Within DFT-PBEsol, Li₄NCl [R-3m] ((0001) plane strained biaxially by -1%) is found to have a mean electron mass of 0.42 m_e.

Within PET-OMat-S (machine-learned potential), AlAs ((001) plane strained biaxially by -1%) is found to have a volume of 23 Å³/atom. Experimentally, unstrained AlAs (F-43m) has a volume of 22.67 Å³/atom (diffraction).